Calculated properties

Q: What does DFT-r2SCAN give for Cs2NiMnF6 in R-3m, No. 166?
A: The theoretical Eg is 2.47 eV.

Q: What does r2SCAN+rVV10 give for EuAsO4 in I4_1/a, No. 88?
A: The ρ_calc is 6.67 g/cm3, the energy above the lowest-energy combination of other phases is -181 meV atom⁻¹ and the cohesive energy (E_coh) is 5.19 eV/atom.

Task: estimate the DFT-r2SCAN result for NaCd4As3 in P-3m1, No. 164.
Answer: ΔHf -0.28 eV/atom

Task: estimate the DFT-HSE06 result for VO in P63/mmc.
Answer: ΔHf -2.45 eV/atom
Experiment gives VO (face-centred cubic, Fm-3m) a formation enthalpy of -431.8 kJ/mol, or -2.238 eV/atom (298 K).

Q: What does r2SCANh give for MgHfO3 in R-3, No. 148?
A: The V/N is 11.4 Å^3/atom.

Task: estimate the DFT-r2SCAN result for Yb3Mg3Al2Sn in P-62m.
Answer: ρ_calc 5.68 g/cm3, energy above the lowest-energy combination of other phases 64 meV atom⁻¹, cohesive energy (E_coh) 2.76 eV/atom and DOS at the Fermi level 0.93 per eV per atom

Task: estimate the DFT-r2SCAN result for BaMnSnP2 in Cmcm.
Answer: ΔHf -0.76 eV/atom

Q: What does DFT-r2SCAN give for CuVSe2 in I-42d?
A: The ΔHf is -0.59 eV/atom.

Task: estimate the the Hubbard-I limit (on PBEsol, with multiplets scaled to measurement) result for La13Sm3Mg4Cu4 in R3m, No. 160.
Answer: position of the empty 4f level relative to EF 0.64 eV and mean lanthanide oxidation state in the Hubbard-I limit 3

Task: estimate the DFT-HSE06 result for CsBiTiS4 in P2_1, No. 4.
Answer: theoretical Eg 2.83 eV

Q: What does DFT-r2SCAN give for CsTi2F7 in P4/mmm (remark: the magnetic order is undecided)?
A: The largest atomic magnetic moment is 0.77 μB, the magnetisation μ0M is 0.14 T and the E(lowest non-FM order) − E(FM) is 0.0 meV per magnetic atom.

Task: estimate the DFT-r2SCAN result for Li6Zn3P4S16 in P1.
Answer: ρ_calc 2.40 g/cm3, energy above the lowest-energy combination of other phases 14 meV atom⁻¹ and cohesive energy (E_coh) 3.44 eV/atom